| formula | symmetry | system | experiment | method | average volume per atom [Å³/atom] |
|---|---|---|---|---|---|
| Co4NiCu | P-6, No. 174 | - | - | r²SCAN | 11 |
| LaNi2P4 | I4/mmm | - | - | r²SCAN | 17 |
| ScHTe | P-6m2, No. 187 | - | - | r²SCAN | 17 |
| LiPdGaF6 | P-31c, No. 163 | - | - | r²SCAN | 11 |
| LiMnCl3 | P6_322, No. 182 | - | - | r2SCAN+U | 20 |
| MnCoB | Pnma, No. 62 | - | - | r²SCAN | 10 |
| ZnBe3Se4 | I-42m, No. 121 | - | - | r2SCANh | 18 |
| NaCoS2 | P-3m1, No. 164 | - | - | r²SCAN | 16 |
| TlAgF6 | P-1 | - | - | GGA-PBEsol | 16 |
| TlMn3O6 | C2/m, No. 12 | - | - | r2SCAN+rVV10 | 14 |
| MnRuCl6 | C2 | - | - | r2SCAN+rVV10 | 23 |
| KBiSe2 | R-3m, No. 166 | - | volume 30.22 Å³/atom (298 K, diffraction) | r²SCAN | 31 |
| ZrOCl2 | P6_3/mmc, No. 194 | - | - | r2SCAN+rVV10 | 19 |
| Cs2RbNpO5 | Cmcm, No. 63 | - | - | r²SCAN | 22 |
| grumiplucite (Bi2HgS4) | C2/m, No. 12 | - | volume 25.32 Å³/atom (diffraction) | r2SCAN+rVV10 | 25 |
| Cs4Cu4Se5 | C2/m, No. 12 | no spin | - | r²SCAN | 30 |